Formula	Symmetry	measured	Theory	Volume [Å³ per atom]
copper thiophosphate	P-43m	Cu3PS4 (Pmn21): volume = 17.52 Å³/atom (diffraction)	HSEsol	17